Simulation summary

With HISS, we obtain for AgAlS2(0 1 0) (Pna2_1) (3.9 Å film) a calculated electronic band gap of 4.35 eV. In the lab, bulk AgAlS2 (I-42d) shows a band gap of 3.13 eV (single crystal, room-temperature gap).
With PBEsol+DMFT, we obtain for CoNi3Cu3 (Cm) a calculated electronic band gap of 0.00 eV.